SrCuV2O7 (Pnma): calculated and measured properties

Volume. Measurements give 13.35 Å³/atom (diffraction). Calculations give 13.26 Å³/atom with r2SCAN meta-GGA and 13.32 Å³/atom with r2SCAN+U.